Volume: calculated and measured

### LiH2C5O4 (P-1)
| source | value | notes |
|---|---|---|
| r²SCAN | 10.49 Å³/atom | calculated |
| expt. | 10.37 Å³/atom | 150 K, diffraction |

### TmMnGe (P-62m)
| source | value | notes |
|---|---|---|
| r²SCAN | 19.08 Å³/atom | calculated |
| expt. | 19.01 Å³/atom | diffraction |

### monoclinic Nb12O29
| source | value | notes |
|---|---|---|
| GGA-PBEsol | 13.93 Å³/atom | calculated |
| SevenNet-l3i5 (machine-learned potential) | 14.7 Å³/atom | calculated |
| r²SCAN | 14.07 Å³/atom | calculated |
| expt. | 13.96 Å³/atom | diffraction |

### Ho2Te5O13 (P-1)
| source | value | notes |
|---|---|---|
| r2SCAN+rVV10 | 14.89 Å³/atom | calculated |
| expt. | 15.29 Å³/atom | diffraction |
| expt. | 15.31 Å³/atom | diffraction |

### ScNiSi (Pnma)
| source | value | notes |
|---|---|---|
| r2SCAN+rVV10 | 14.62 Å³/atom | calculated |
| r²SCAN | 14.72 Å³/atom | calculated |
| GGA-PBE | 14.96 Å³/atom | calculated |
| expt. | 14.81 Å³/atom | diffraction |

### C16H10N4 (C2)
| source | value | notes |
|---|---|---|
| r2SCAN+rVV10 | 9.25 Å³/atom | calculated |
| expt. | 9.84 Å³/atom | 163 K, diffraction |

### NaFe(SeO4)2 (C2/m)
| source | value | notes |
|---|---|---|
| GGA-PBE | 14.4 Å³/atom | calculated |
| r²SCAN | 13.34 Å³/atom | calculated |
| r2SCAN+U | 13.36 Å³/atom | calculated |
| expt. | 13.34 Å³/atom | diffraction |

### Fe(C4H8O2)Cl2·2H2O (P21/c)
| source | value | notes |
|---|---|---|
| r2SCAN+rVV10 | 9.51 Å³/atom | calculated |
| expt. | 10.00 Å³/atom | 100 K, diffraction |